monoclinic MgZn2O3 [Cc]; PBE; density 4.566 g/cm3; average nearest-neighbor distance 1.990 Å; lattice parameter a 5.655 Å; length of lattice vector b 9.785 Å; cell parameter along the c axis 5.668 Å; β angle of the conventional unit cell 109.6 degrees
orthorhombic Ru3Ir [Pmm2]; revTPSS (remark: doubtful); ⟨v_F⟩ 5.280 10⁵ m/s
tetragonal In2GaAlN4 [I-4], +3% equibiaxial strain in (001), other strain components zero; SevenNet-0+D3(BJ) (machine-learned potential); energy difference ΔE with respect to the unstrained lattice 25.07 meV/atom; average in-plane stress (tensile positive) 9.533 GPa
Ho5Ni2Sb [I4/mcm]; PBE; volume per atom 23.9 Å³/atom [expt.: volume 23.85 Å³/atom (diffraction)]
rhombohedral Ir4PtNi2Al [R-3m], lattice parameters set to Co4PtNi2Al values; PBEsol; average nearest-neighbor distance 2.389 Å; average distance from the Ir site to its 14 nearest neighbors 2.619 Å
BiIn2SbTe6, sheet, -2% uniaxial strain along a shortest lattice vector; HSEsol (remark: doubtful: the step to a band edge, which was taken from another method's bands, may not hold here); theoretical band gap 0.47 eV
monoclinic In3GaP2As2 [Cm], ε_biax = +3% in the (001) plane; HSE06@PBE (remark: doubtful: the gap is so narrow that the bands may be crossed or inverted); theoretical E_g^dir 0.089 eV
rhombohedral Al5P2As2Sb [R3m]; PET-OMAD-S (machine-learned potential); volume per atom 23.0 Å³/atom
orthorhombic Li2GeO3 [Cmc2_1]; PBE+D3(BJ) (remark: doubtful); hole eff. mass (directional harmonic avg.) 2.978 m0
hexagonal BN, [11-20] axis strained uniaxially by +1.6%; non-SCC DFTB+LJ (tight binding) (remark: doubtful); hole eff. mass (directional harmonic avg.) 0.976 m0
Ni5Ge2Al3 [P4/mmm]; PET-OMat-S (machine-learned potential); formation energy -0.42 eV atom⁻¹
monoclinic YNbO4 [P2/c]; RPBE; volume per atom 12.8 Å³/atom [expt.: YNbO4 (C2/c): volume 12.36 Å³/atom (diffraction)]
monoclinic SnPtS4 [P2/m], ε_biax = +1% in the (100) plane; PBE+D3(BJ); energy difference ΔE with respect to the unstrained lattice 2.121 meV/atom; average in-plane stress (tensile positive) 1.700 GPa
alpha-CaF2, ε_biax = -2.4% in the (001) plane; rev-vdW-DF2; volume per atom 13.3 Å³/atom [expt.: unstrained CaF2 (Fm-3m): volume 13.58 Å³/atom (diffraction)]
rhombohedral NaLiTa2O6 [R32], [1-100] axis strained uniaxially by +4.5%; HSE06@PBE; theoretical E_g^dir 4.626 eV
tetragonal HfZrO4 [P-4m2], [001] axis strained uniaxially by +2%; GW (G0W0 from LDA); theoretical band gap 6.11 eV
orthorhombic InB7P8 [Pmm2]; rev-vdW-DF2; volume per atom 17.4 Å³/atom
tetragonal AuLi2AsS4 [P-42m]; HSE06; theoretical E_g^dir 1.522 eV
TaW3 [Fm-3m]; PBEsol; volume per atom 16.1 Å³/atom
CsCl [Fm-3m], on the lattice of RbCl; GW (G0W0 from PBE); theoretical band gap 7.69 eV [expt.: unstrained CsCl (Pm-3m): band gap 8.2 eV]
trigonal SnGe2SiO8 [P3m1]; MACE-MPA-0+D3(BJ) (machine-learned potential); lowest zone-center optical phonon frequency (negative if imaginary) -162.1 cm^-1
monoclinic MgZn3O4 [Cc]; r²SCAN; electron band mass 0.25 m0
WMo3S8, sheet, +1.5% uniaxial strain along a shortest lattice vector; r²SCAN; electron band mass 0.39 m0
Sr2ZrNbO6 [P4/mmm]; PBEsol; volume per atom 13.5 Å³/atom
HfS2 [Pa-3]; PBE+D3(BJ); volume per atom 20.3 Å³/atom
trigonal SiGe [P3m1]; WC; theoretical E_g^dir 0.723 eV
orthorhombic Cd2SnSe2Te [Imm2]; PET-OMat-S (machine-learned potential); lowest zone-center optical phonon frequency (negative if imaginary) -31.88 cm^-1
tetragonal WMoO6 [P4mm], 3 GPa; SevenNet-0 (machine-learned potential); lowest zone-center optical phonon frequency (negative if imaginary) -77.57 cm^-1
tetragonal SrPbRu2O6 [I-42m], ε_biax = -1% in the (110) plane; PBEsol; volume per atom 11.9 Å³/atom
rhombohedral SiO2 [R32]; PBE; stiffness matrix element C33 227.7 GPa; stiffness matrix element C44 41.21 GPa; Poisson's ratio from the Hill-averaged bulk and shear moduli 0.316; longitudinal wave speed c_L in a polycrystal 7.072 km/s; S-wave velocity of the polycrystalline material 3.669 km/s; Debye temperature from elastic constants 481.2 K [expt.: SiO2 (amorphous): Poisson's ratio 0.17, transverse speed of sound 3.76 km/s; SiO2 (amorphous, fused quartz): longitudinal speed of sound 5.96 km/s (isotropic glass); SiO2 (α-quartz, P3121): Debye temperature 570 K (298 K, from elastic constants)]
SrTiO3 [P4mm]; GW (G0W0 from LDA); theoretical band gap 3.47 eV [expt.: SrTiO3 (Pm-3m): band gap 3.2 eV (powder, photoelectrochemical photocurrent spectrum)]
GeBi2Se4, nanosheet; SCAN (remark: doubtful); conduction band minimum below the vacuum level 5.81 eV